Computed values

Ti<sub>2</sub>Zn<sub>5</sub>Si (titanium zinc silicide) (Pbam) was studied in DFT-PBEsol, where its lattice parameter a equals 5.464 Å, its lattice parameter b equals 10.93 Å, its lattice parameter c equals 3.757 Å, its crystallographic density D<sub>x</sub> equals 6.674 g/cc, its mean distance to the closest neighbouring atom equals 2.611 Å and its smallest interatomic separation equals 2.568 Å.
Within DFT (r2SCAN), Mn<sub>Ti</sub> (next to 2 Ir and 6 Ru) in Ti<sub>6</sub>Ru<sub>5</sub>Ir intermetallic (Immm) (substituted fraction x = 1/12) is found to have a lattice parameter a of 4.333 Å, a lattice parameter b of 6.136 Å, a lattice parameter c of 13.03 Å, an average distance from the impurity site to the 8 nearest atoms of 2.696 Å and a ΔV/V (per-atom volumes) of -0.117 %.
Within DFT (r2SCAN), Zr<sub>2</sub>TaNb<sub>3</sub>N<sub>6</sub> (zirconium tantalum niobium nitride) (Pm) is found to have a lattice parameter a of 3.027 Å, a lattice parameter b of 5.569 Å and a lattice parameter c of 8.021 Å.
Within DFT (r2SCAN), Ru<sub>2</sub>ZnAl<sub>3</sub> intermetallic (P4/mmm) is found to have a lattice parameter a of 3.104 Å, a lattice parameter c of 8.499 Å, a crystallographic density D<sub>x</sub> of 7.066 g/cc, a mean distance to the closest neighbouring atom of 2.566 Å and a smallest interatomic separation of 2.518 Å.
Within DFT (r2SCAN), Ti substituting for Sc in ScCu2Al (Fm-3m) (1 in 8) is found to have a lattice parameter a of 6.141 Å, an average distance from the impurity site to the 8 nearest atoms of 2.579 Å and a ΔV/V (per-atom volumes) of -1.100 %.
NiCuTe (nickel copper telluride) (F-43m) was studied in DFT (r2SCAN), where its lattice parameter a equals 5.826 Å.
Ta<sub>2</sub>VO<sub>6</sub> (tantalum vanadium oxide) (P4<sub>2</sub>/mnm) was studied in DFT (r2SCAN) (remark: not the ground state), where its lattice parameter a equals 4.773 Å and its lattice parameter c equals 9.105 Å. As measured, it has a = 4.667, c = 9.129 Å (diffraction).
Within DFT (r2SCAN), Au<sub>Ag</sub> in LiAgSO<sub>4</sub> (I-4) (substituted fraction x = 1/5) is found to have a lattice parameter a of 5.149 Å, a lattice parameter c of 7.325 Å, an average distance from the impurity site to the 4 nearest atoms of 2.509 Å and a ΔV/V (per-atom volumes) of 0.438 %.